HfSrF6 (R-3m); SevenNet-0 (machine-learned potential); V/N: 14.6 Å³ per atom; vs expt.: HfSrF6 (P21/c): volume 15.94 Å³/atom (293 K, diffraction)
AuSr2As (Fm-3m); TM; formation energy from the elements: -0.92 eV/atom